Calculations on In2AlNAs2(11-20) (P3m1, #156) (t_film = 3.9 Å) with DFT (PBEsol) yield a valence band maximum below the vacuum level of 5.42 eV.

With DFT (r2SCAN), we obtain for a neutral Pd-on-Ni antisite (PdNi) (next to 12 Ni) in PdNi7 (Fm-3m, #225) (32-site supercell) an average outward displacement of the defect's nearest neighbors of 0.049 Å and a maximum displacement of a host atom from its unrelaxed position of 0.049 Å.

With PBEsol+DMFT, we obtain for V2Pt2S3Se5 (Cm) a highest long-lived on-site d-electron moment in the paramagnetic (PM) phase of 1.122 μB and a max. d-shell μ_inst of 1.979 μB.

Calculations on a neutral Zr interstitial in Hf2ZrN (Pnna) (32-atom cell) with DFT (r2SCAN) yield a mean density of states in a window of roughly ±0.4 eV centred on E_F of 0.555 states/eV per atom.

With HISS, we obtain for a neutral vacancy on the As sublattice (VAs) in RaAs2O6 (P-31m, #162) (27-site supercell) a calculated highest occupied to lowest unoccupied eigenvalue gap of 1.690 eV, a total spin magnetic moment of the cell of 5 μB and a highest spin moment of any atom of 0.708 μB.

Calculations on HfAg3(100) (P4/nmm, #129) (t_film = 9.6 Å) with optB88-vdW yield a mean density of states in a window of roughly ±0.2 eV centred on E_F of 0.468 states/eV per atom.

Calculations on a neutral vacancy on the N sublattice (v_N) (site 2 of 5) in Zr5V2C2N5 (P1, #1) (28-atom supercell, elemental reference states) with r2SCAN+rVV10 (remark: doubtful: the cells may differ in a second way, such as a distortion that only some of them made, so their differences needn't come from the stated change) yield a ΔE_f of 3.05 eV.

Calculations on a 2D sheet of InGa5Te3Se3 (Cm, #8) (2-layer-thick film) with DFT (LDA) (remark: doubtful) yield a valence band maximum below the vacuum level of 5.17 eV.

With hybrid DFT (HSE06), we obtain for a neutral Sn vacancy (site 1 of 3) in Ca2IrSn8 (P4/mmm) (33-atom cell, from the pure elements) (remark: doubtful: it includes the strain energy of another functional's geometry) a ΔE_f of 0.70 eV.

Calculations on a F-for-O substitution (FO) in delafossite PtCoO2 (substitution level 1/14) with hybrid DFT (HSE06) (remark: doubtful: it includes the strain energy of another functional's geometry) yield a ΔE_sub of 1.49 eV.

With HSEsol, we obtain for FeNi5(010) (Cmmm, #65) (t_film = 15.6 Å) a magnetic moment per atom of 1.25 μ_B/atom.

With HSE03, we obtain for Mn2AuC(11-20) (R-3m, #166) (t_film = 4.3 Å) (remark: doubtful) a vacuum work function of 4.08 eV.

With mBEEF, we obtain for CaTcF6(110) (Fm-3m, #225) (t_film = 8.8 Å) a mean density of states in a window of roughly ±0.2 eV centred on E_F of 1.515 states/eV per atom.

Calculations on Rb2NaLaF6 (I4/m) with DFT (r2SCAN) (remark: doubtful) yield a hole eff. mass (directional harmonic avg.) of 7.327 mₑ.

Calculations on Bi3InSe6 (Cmc2_1, #36) with PET-OMat-S+D3(BJ) (machine-learned potential) (remark: without LO-TO splitting) yield a highest phonon wavenumber at q = 0 (without LO–TO splitting) of 224 cm⁻¹.

With DFT (LDA), we obtain for CdHg3Te4(11-20) (R3m, #160) (t_film = 6.9 Å) an EA of 3.98 eV.

With r2SCAN+SOC, we obtain for a Zr-for-Nb substitution (ZrNb) (site 3 of 3) in Ta7Nb5 (Cmmm, #65) (substitution level 1/10) (remark: doubtful: it includes the strain energy of another functional's geometry) a ΔE_sub of 0.46 eV.

With DFT (LDA), we obtain for Cu7Al3(100) (C2/m, #12) (t_film = 12.8 Å) (remark: doubtful: it includes the strain energy of another functional's geometry) an E_surf of 1.87 J m-2.

Calculations on a La-for-Y substitution (LaY) (14-fold site) in MgY4Zn2Al (R-3m, #166) (substitution level 1/16) with DFT (r2SCAN) yield a ΔE_sub of 0.29 eV.

With DFT (r2SCAN), we obtain for the (100) surface of LiFeCl4 (I-4) (11.1 Å film) an E_surf of 0.11 J m-2.

With r2SCAN+D3(BJ), we obtain for an I-for-Te substitution (ITe) (site 2 of 4) in InGa7Te4S4 (P3m1, #156) (substitution level 1/12) a ΔE_sub of 0.78 eV.

With r2SCAN+D3(BJ), we obtain for rock-salt hafnium nitride a volume of 11.5 Å3/atom. Experiment gives it a volume of 11.53 Å³/atom (diffraction).

Calculations on a neutral vacancy on the N sublattice (VN) (site 2 of 4) in Ga6N4PAs (P3m1, #156) (36-atom supercell, elemental reference states) with DFT (PBEsol) yield a ΔE_f of 3.30 eV.

Calculations on Mg4PdAu2(0001) (R-3m, #166) (t_film = 7.3 Å) with HSEsol (remark: doubtful) yield a mean density of states in a window of roughly ±0.2 eV centred on E_F of 0.354 states/eV per atom.

With DFT (r2SCAN), we obtain for a Zr-for-La substitution (ZrLa) in Ba3Mg4La (P4/mmm, #123) (substitution level 1/4) a unit-cell parameter a of 4.104 Å, a cell length c of 17.93 Å, an average nearest-neighbor distance at the 8-coordinate dopant site of 3.112 Å and an atomic volume change ΔΩ/Ω_0 of -3.152 %.

Calculations on a neutral Ti vacancy (6-fold site) in Ti3C2As (P63/mmc) (48-atom cell) with DFT (r2SCAN) yield a mean density of states in a window of roughly ±0.4 eV centred on E_F of 0.396 states/eV per atom.

With hybrid DFT (HSE06), we obtain for Rb2CaBr4 (C2/m, #12) a volume of 36.8 Å3/atom.

Calculations on the (10-10) surface of BaCu2Si (P63/mmc) (3.6 Å film) with DFT (r2SCAN) (remark: doubtful) yield a vacuum work function of 3.01 eV.

With r2SCAN+D4, we obtain for silver(III) oxide (Ag2O3) (Fdd2, #43) a calculated E_g (direct) of 0.891 eV.

With DFT (PBEsol), we obtain for Hf3Zr3ZnBi2 (P31m) a mean density of states in a window of roughly ±0.4 eV centred on E_F of 0.608 states/eV per atom.

With DFT (r2SCAN), we obtain for a neutral native Sb interstitial (Sb_i) in Ba5Sb3 (P6_3/mcm, #193) (32-site supercell, μ_Sb at the Sb-rich limit) a ΔE_f of -1.80 eV.

With vdW-DF-C09, we obtain for a (101)-oriented slab of ScAgAs2 (roughly 11 angstroms thick, using the ordered phase's crystallographic axes, outermost silver atoms replaced by palladium) a mean density of states in a window of roughly ±0.2 eV centred on E_F of 0.445 states/eV per atom.